Experimentally, BaCl2 (Pnma) has a volume of 29.24 Å³/atom (diffraction). DFT (r2SCAN) gives orthorhombic BaCl2 (space group Pnma) a volume per atom of 29.5 Å^3/atom.
hybrid DFT (HSE06) predicts that a neutral zinc monovacancy (V_Zn) in zinc aluminate spinel (space group Fd-3m) (28-atom supercell) has a calculated largest energy gap near the Fermi level of 4.177 eV, a calculated energy gap between occupied and unoccupied states of 0.918 eV, a total spin magnetic moment of the cell of 2 Bohr magnetons and a highest spin magnetic moment among all atomic sites of 0.419 Bohr magnetons.
PET-OMat-S+D3(BJ) (machine-learned potential) predicts that a neutral selenium monovacancy (V_Se) (next to 3 Sb) in BiSb3Se3Te3 (space group Cm) (vs. pure elements, 30 atoms/cell) has an energy of formation of 1.78 eV.
HSE06@PBE predicts that a (11-20)-oriented surface of Al2AsInP2 (space group P3m1) (8.0 Å slab) has a CBM depth below vacuum of 3.90 eV.
DFT (PBE) gives a (001)-oriented surface of ferrite (iron) (18.5 Å slab) a net spin moment of 2.38 Bohr magnetons per atom.
SevenNet-0 (machine-learned potential) gives ordered W0.5Mo0.5Te2 (space group Pm) (remark: doubtful: it includes the strain energy of another functional's geometry) an E_f of -0.24 eV per atom.
PET-OMat-S (machine-learned potential) predicts that Ag2Cu3Cl4Br (space group R3m) has a volume per atom of 22.8 Å^3/atom.
In the lab, Ni (Fm-3m) shows a mean surface energy of 1.82 J/m². DFT (PBE) predicts that a (0001)-oriented surface of hexagonal close-packed nickel (6.1 Å slab) has an E_surf of 1.85 J/m².
DFT (PBEsol) gives a (001)-oriented surface of hafnium diselenide (HfSe2) (space group P21/c) (6.5 Å slab) an ionization potential of 6.03 eV.
Measurements on SnO2 (P42/mnm) find a band gap of 3.5 eV (n-type electrode). DFT (PBEsol) predicts that rutile tin dioxide (space group P42/mnm) ((001) biaxial strain, ε∥ = +2%) has a calculated largest energy gap near the Fermi level of 0.734 eV and a calculated energy gap between occupied and unoccupied states of 0.734 eV.
PET-OMat-S (machine-learned potential) gives a (11-20)-oriented surface of PtRu (space group P-6m2) (5.5 Å slab) an E_surf of 2.29 J/m².
rVV10 predicts that a (110)-oriented surface of Hf2NiRu (space group Fm-3m) (4.5 Å slab) (remark: doubtful: it includes the strain energy of another functional's geometry) has an E_surf of 1.87 J/m².
DFT (PBE) gives a (111)-oriented surface of Cu3Au-type Ni3Pt (6.3 Å slab) (remark: doubtful) a net spin moment of 0.69 Bohr magnetons per atom.
DFT (LDA) predicts that tellurium replacing arsenic (Te_As) (next to 1 Sn and 3 Zn) in zinc tin arsenide (ZnSnAs2) (space group R3m) (1/14 substitution) has an average DOS within approximately ±0.4 eV of the Fermi level of 0.142 states/eV per atom.
DFT (PBEsol) predicts that a neutral Ga-on-B antisite in GaB2AsSb2 (space group Cm) (30-atom cell, from the pure elements) has an energy of formation of -0.36 eV.
GLLB-SC gives a (001)-oriented surface of ordered Ge0.5Si0.5O2 (space group P21/c) (9.4 Å slab) a calculated Eg^dir of 5.016 eV.
PET-MAD-S 1.6 (machine-learned potential) gives a (010)-oriented surface of BrLaSe (space group Pnma) (4.5 Å slab) an E_surf of 0.19 J/m².
HSE06@PBE gives a (100)-oriented surface of Al2InP3 (space group Imm2) (5.9 Å slab) an ionization potential of 5.94 eV.
DFT (PBE) gives arsenic replacing selenium (As_Se) (next to 3 Hf) in ordered Hf0.5Zr0.5SeTe (space group P3m1) (1/8 substitution) an average DOS within approximately ±0.4 eV of the Fermi level of 0.231 states/eV per atom.
DFT (LDA) predicts that a (110)-oriented surface of ordered In0.5Al0.5As0.5Sb0.5 (space group P2221) (13.1 Å slab) has a CBM depth below vacuum of 4.30 eV.
As measured, GaP (F-43m) has an electron affinity of 3.7 eV. DFT (PBEsol) gives a (10-10)-oriented surface of wurtzite gallium phosphide (space group P63mc) (6.6 Å slab) a CBM depth below vacuum of 3.89 eV.
r²SCAN+rVV10 gives a freestanding sheet of MoSSe (space group P-3m1) (1 monolayer) (remark: doubtful: it includes the strain energy of another functional's geometry) an E_f of -0.82 eV per atom.
r²SCAN0 gives a neutral H interstitial in ZrHfS2Se2 (space group P-3m1) (24-atom cell) a calculated largest energy gap near the Fermi level of 0.610 eV and a calculated energy gap between occupied and unoccupied states of 0.000 eV.
DFT (PBE) predicts that niobium replacing tungsten (Nb_W) (site 2 of 3) in ordered W0.75Mo0.25O3 (space group P4mm) (1/6 substitution) has a unit cell dimension a of 5.369 Å, a unit-cell edge length c of 8.074 Å, an average of the 5 shortest interatomic distances from the doping site of 1.934 Å and a volume change per atom of 1.132 %.